r²SCAN run on NaMo3S3 [P63/m, #176] finished: atomic volume = 19.5 Å³/atom
HSE run on KNbF6 [Fm-3m, #225] finished: calculated minimum direct band gap = 7.75 eV
r²SCAN run on Mg2FeH6 [Fm-3m, #225] finished: QTAIM atomic charge q(H) = -0.57 e
r²SCAN+rVV10 run on KCu3O4 [P4/mmm, #123] finished: atomic volume = 13.8 Å³/atom
r²SCAN+U run on ordered Na0.4Li0.6FeO2 [Pm, #6] finished: atomic volume = 9.8 Å³/atom
r²SCAN run on Co2NbSi [Fm-3m, #225] finished: net magnetization = 0.73 μB per atom
PBE0 run on monoclinic SrAl2O4 finished: calculated energy band gap = 6.66 eV; vs observed: band gap = 6.5 eV
r²SCAN run on WCoSn [F-43m, #216] finished: ρ_calc = 11.92 g/cc, E_compound − E_competing phases = 391 meV per atom, E_coh = 4.93 eV atom⁻¹, N(EF) = 1.42 per eV per atom
vdW-DF3-opt2 run on defect chalcopyrite CdGa2S4 [I-4] finished: atomic volume = 22.4 Å³/atom; vs observed: volume = 22.37 Å³/atom (diffraction)
r²SCAN run on CsMn2Sb2 [P-3m1] finished: net magnetization = 0.00 μB per atom
r²SCAN run on Ba2AuBi [Fm-3m, #225] finished: E_f = -1.04 eV atom⁻¹
r²SCAN run on Na2CaHg3Bi3 [P63/mcm, #193] finished: atomic volume = 30.9 Å³/atom